Zr7TaSi8 in Cm was studied in GGA-PBEsol, where its V/N equals 17.0 A^3/atom. Within LDA, Zr2BiAs in R-3m is found to have a density of electronic states g(E) within roughly 0.2 eV on either side of the Fermi level of 0.425 states/eV per atom and an average v_F of 3.854 10⁵ m/s. Within r²SCAN, In1 Mg2 Mo1 O6 in #146 is found to have a computed E_g of 0.00 eV. TiNbWRu3 in P4mm was studied in WC, where its density of electronic states g(E) within roughly 0.2 eV on either side of the Fermi level equals 0.894 states/eV per atom. Within GGA-PBEsol, RbSbF4 in C2 (on the lattice of CsSbF4) (remark: doubtful: two programs disagree under PBEsol) is found to have a direction-averaged hole mass m_h (harmonic mean) of 7.149 m_e. NbMoCu2Al4 in P-4m2 was studied in GGA-PBEsol (remark: doubtful: it relaxed to a cell whose proportions differ from the given one's by over 8%), where its V/N equals 14.4 A^3/atom. S3 Se1 V1 W1 in #156 was studied in r2SCAN+D3(BJ), where its ΔE_f equals -0.94 eV/atom. Within GGA-PBEsol, Bi2 In5 P2 Sb1 in #5 is found to have a V/N of 31.6 A^3/atom. Within GGA-PBEsol, Pt5 Sc4 Y1 in #123 (remark: doubtful) is found to have a density of electronic states g(E) within roughly 0.2 eV on either side of the Fermi level of 0.513 states/eV per atom. B1 Ga2 In1 Sb4 in #160 was studied in r²SCAN, where its ΔE_f equals 0.07 eV/atom. Within GGA-PBEsol, Ga2 Ta1 Zn1 in #123 is found to have a density of electronic states g(E) within roughly 0.2 eV on either side of the Fermi level of 0.499 states/eV per atom. Within LDA, ordered Zr0.5Ti0.5Te2 in #10 (-2% uniaxial strain along [001]) (remark: doubtful) is found to have a density of electronic states g(E) within roughly 0.2 eV on either side of the Fermi level of 0.382 states/eV per atom. As2 O9 S2 in #14 was studied in optB88-vdW, where its electron band mass equals 1.50 m_e. Within GAM, Al1 Hf2 O1 in #194 is found to have a V/N of 15.5 A^3/atom. Ni7 Ru3 in #12 was studied in GGA-PBEsol, where its ΔE_f equals 0.13 eV/atom. Ba2 O1 Te1 in #129 was studied in r²SCAN, where its computed E_g equals 2.19 eV. Experimentally, it has an optical gap of 2.93 eV (for light polarised perpendicular to c, at an unstated temperature, by optical absorption, on a thin flake of a single crystal). Within BLYP+D3, In4PBi2Sb in I-4 (remark: doubtful: it includes the strain energy of another functional's geometry) is found to have a ΔE_f of -0.18 eV/atom. Within r²SCAN, TiPd3 in Pmmn (+1.5% biaxial strain in the (001) plane) is found to have a unit-cell parameter a of 4.500 angstrom, a lattice parameter b of 5.617 angstrom, a unit cell dimension c of 4.783 angstrom, a density of 10.09 g/cm^3, a mean nearest-neighbor separation of 2.735 angstrom and a minimum distance from Pd to its nearest neighbors of 2.731 angstrom. Within GGA-PBEsol, Pt2GeSi in Pmc21 is found to have a V/N of 15.5 A^3/atom. ordered Hg0.4Zn0.6S in #160 was studied in HSE, where its V/N equals 22.3 A^3/atom. Hg1 Li2 S2 Sn1 Te2 in #40 was studied in HSE (remark: doubtful: it includes the strain energy of another functional's geometry), where its energy relative to the Fmm2 ordering equals 81.64 meV/atom. Within r²SCAN, Be5 Cd3 Te8 in #160 is found to have a direction-averaged hole mass m_h (harmonic mean) of 0.412 m_e. Br1 Cl2 Cs3 in #187 (-0.8% uniaxial strain along [0001]) was studied in rSCAN, where its electron band mass equals 0.41 m_e. Within PBEsol+DMFT, C3 S2 Ti6 in #12 (+2% biaxial strain in the (100) plane, other dimensions held) is found to have a computed E_g of 0.00 eV.